We ran r2SCAN meta-GGA on monoclinic Ba₂SrMgS₄ in P2/m, #10 and found that its mean atomic volume is 27.7 A^3/atom. We ran GGA-PBEsol on monoclinic ordered Mg₀.₂₅Cd₀.₂₅Hg₀.₅S in Cm, #8 and found that its mean atomic volume is 24.5 A^3/atom. When La2Se3 in R-3c is calculated with MACE-MPA-0+D3(BJ) (machine-learned potential), the mean atomic volume is 32.4 A^3/atom. We ran HSE06 hybrid DFT on hexagonal KRbS in P6₃/mmc, #194 and found that its mean atomic volume is 31.7 A^3/atom. When WRuNi2 in P4/mmm is calculated with vdW-DF-cx, the mean atomic volume is 12.5 A^3/atom. We ran rVV10 on Rh3P3I5Cl in P31m and found that its mean atomic volume is 25.7 A^3/atom. When monoclinic Sn₂TiSe₄Te₂ in C2/m, #12 (1.5 GPa) is calculated with rVV10, the mean atomic volume is 27.3 A^3/atom. We ran GGA-PBEsol on trigonal ordered Mg₀.₅Hg₀.₂₅Zn₀.₂₅S in P3m1, #156 (1 GPa) and found that its mean atomic volume is 22.0 A^3/atom. When orthorhombic Ti₃Mn in Immm, #71 (4.5 GPa) is calculated with BEEF-vdW, the mean atomic volume is 14.8 A^3/atom. When Sb3GaAlAs5 in Cm is calculated with GGA-PBEsol, the mean atomic volume is 22.5 A^3/atom. We ran mBEEF on tetragonal Ni₂CuAl in I4/mmm, #139 ((001) biaxial strain, ε = -0.5%) and found that its mean atomic volume is 11.1 A^3/atom. We ran rVV10 on monoclinic tin(II) selenide in P2₁/m, #11 and found that its mean atomic volume is 28.5 A^3/atom. As measured, SnSe (Fm-3m) has a volume of 27.27 Å³/atom (diffraction). When Li2TlAsBr6 in R-3 is calculated with PET-OMat-S (machine-learned potential), the mean atomic volume is 32.1 A^3/atom. When Rb2PdH6 in Fm-3m is calculated with GGA-PBEsol, the mean atomic volume is 16.8 A^3/atom. We ran r2SCAN meta-GGA on Ga2AlPAs2 in P3m1 and found that its mean atomic volume is 21.9 A^3/atom. When orthorhombic WGe₅C₆ in C222, #21 is calculated with AM05, the mean atomic volume is 12.5 A^3/atom. When chalcopyrite AgTlSe₂ in I4̄2d, #122 ((100) biaxial strain, ε = -2.25%) is calculated with r2SCAN meta-GGA, the mean atomic volume is 28.9 A^3/atom. In experiments on unstrained AgTlSe2 (P-31m), the volume is 28.01 Å³/atom (diffraction). We ran DFT-LDA on tetragonal ZrSi₃C₄ in P4̄m2, #115 and found that its mean atomic volume is 11.4 A^3/atom. We ran GGA-PBEsol on monoclinic NaLiSrBr₄ in Cm, #8 and found that its mean atomic volume is 30.6 A^3/atom. We ran optPBE-vdW on trigonal Ca₃SSe₂ in P3̄m1, #164 (0.5 GPa) and found that its mean atomic volume is 25.2 A^3/atom. We ran MACE-MPA-0 (machine-learned potential) on monoclinic ordered K₁.₅Rb₀.₅CuSb in Pm, #6 and found that its mean atomic volume is 33.9 A^3/atom. When MgCd7SSe7 in P3m1 (-1.5% biaxial strain in the (0001) plane) is calculated with HSE06 hybrid DFT, the mean atomic volume is 27.7 A^3/atom. When Nb3Au in Pm-3n (+1% biaxial strain in the (110) plane) is calculated with r2SCAN meta-GGA, the mean atomic volume is 17.9 A^3/atom. Experiment gives unstrained Nb3Au (Pm-3n) a volume of 17.73 Å³/atom (diffraction). We ran r²SCAN+rVV10 on WRu3Co2 in P-6m2 and found that its mean atomic volume is 13.1 A^3/atom. We ran PET-MAD-S 1.6 (machine-learned potential) on orthorhombic FrK₃Br₄ in Cmmm, #65 and found that its mean atomic volume is 40.6 A^3/atom. We ran PET-OMAD-S (machine-learned potential) on rhombohedral ordered ZrPtGe₀.₅Sn₀.₅ in R3m, #160 and found that its mean atomic volume is 20.2 A^3/atom. We ran GGA-PBEsol on tetragonal zinc monoxide in I4cm, #108 ((110) biaxial strain, ε = -1.5%) and found that its mean atomic volume is 13.0 A^3/atom. As measured, unstrained ZnO (P63mc) has a volume of 11.80 Å³/atom (diffraction). We ran HISS on rhombohedral ordered SnSe₀.₇₅Te₀.₂₅ in R3̄m, #166 ((0001) biaxial strain, ε = +0.75%) and found that its mean atomic volume is 28.4 A^3/atom. When orthorhombic ordered MnFeHf₀.₅Zr₀.₅Si₂ in C222, #21 is calculated with HSE06 hybrid DFT, the mean atomic volume is 14.9 A^3/atom. When K2AcLaO4 in P2/m is calculated with r2SCAN meta-GGA, the mean atomic volume is 19.4 A^3/atom. We ran PET-MAD-S 1.6 (machine-learned potential) on cubic RaSnO₃ in Pm3̄m, #221 and found that its mean atomic volume is 15.0 A^3/atom. When Ca2Y2AgAuSe2Te4 in Amm2 is calculated with GGA-PBEsol, the mean atomic volume is 26.2 A^3/atom.